Computed values

Formula & Symmetry & System & Functional & Remark & Result & observed \\
\hline
RbAg3CdC6N6 & P312 & neutral N vacancy, 34-atom cell & DD-RSH-CAM & doubtful & computed widest gap near the Fermi level 3.659 eV & - \\
AgAlO2 & Pna21 & Nb substituting for Ag, 1 in 8 & RS-DDH & doubtful: the moment doesn't fit the electron count, so bands are partly filled on this k-mesh & computed widest gap near the Fermi level 1.817 eV; computed gap between filled and empty levels 0.000 eV; net spin moment of the cell 2.5 μB; largest spin moment on one atom 1.502 μB & undoped AgAlO2 (Pna21): band gap = 2.83 eV \\
orthorhombic ZnPd3O6 & Cmmm & neutral palladium-site vacancy (V_Pd) (6-fold site), 40-atom simulation cell & r2SCAN+D3(BJ) & - & computed widest gap near the Fermi level 0.514 eV; computed gap between filled and empty levels 0.000 eV & - \\
orthorhombic TiSi3C4 & Amm2 & niobium atom occupying a titanium lattice site (Nb_Ti), 1/6 substitution & hybrid DFT (HSE06) & doubtful: a missing or small moment may come from starting with too little spin, or none & computed widest gap near the Fermi level 2.230 eV; computed gap between filled and empty levels 0.000 eV & - \\
triclinic Y2La4O9 & P1 & nitrogen atom occupying an oxygen lattice site (N_O) (site 8 of 9), 1/18 substitution & hybrid DFT (HSE06) & - & computed widest gap near the Fermi level 2.741 eV; computed gap between filled and empty levels 2.028 eV; net spin moment of the cell 1 μB; largest spin moment on one atom 0.747 μB & - \\
rhombohedral CrTlC2O6 & R-3 & neutral chromium interstitial (Cr_i), 30-atom simulation cell & PBE0 & - & computed widest gap near the Fermi level 2.514 eV; computed gap between filled and empty levels 2.514 eV; net spin moment of the cell 15 μB; largest spin moment on one atom 4.098 μB & - \\
hexagonal Ag2CO3 & P-6 & aluminum atom occupying a carbon lattice site (Al_C) (site 1 of 3), 1/6 substitution & hybrid DFT (HSE06) & doubtful: a missing or small moment may come from starting with too little spin, or none & computed widest gap near the Fermi level 1.392 eV; computed gap between filled and empty levels 0.000 eV & Ag2CO3 (P21/m): optical gap = 2.36 eV (from a Tauc plot for an indirect gap, at an unstated temperature, by diffuse reflectance, on a powder) \\
orthorhombic Zn3CdTe4 & Pmm2 & neutral tellurium-site vacancy (V_Te) (next to 2 Cd and 2 Zn), 32-atom simulation cell & hybrid DFT (HSE06) & - & computed widest gap near the Fermi level 2.243 eV; computed gap between filled and empty levels 2.243 eV & - \\
triclinic Cu2BaSb2Se6 & P-1 & - & SCAN0 & - & computed widest gap near the Fermi level 1.978 eV; computed gap between filled and empty levels 1.978 eV & - \\
AuAlS2 & P2/c & neutral S vacancy, 32-atom cell & r2SCAN+D3(BJ)-ATM & - & computed widest gap near the Fermi level 1.518 eV; computed gap between filled and empty levels 1.518 eV & - \\
hexagonal YHBrI & P-6m2 & hafnium atom occupying an yttrium lattice site (Hf_Y) (site 2 of 2), 1/8 substitution & rev-vdW-DF2 & - & computed widest gap near the Fermi level 2.717 eV; computed gap between filled and empty levels 0.000 eV & - \\
orthorhombic SnCa2O4 & Pbam & niobium atom occupying a tin lattice site (Nb_Sn), 1/4 substitution & LAK & - & computed widest gap near the Fermi level 2.754 eV; computed gap between filled and empty levels 0.560 eV & undoped SnCa2O4 (Pbam): band gap = 5.05 eV \\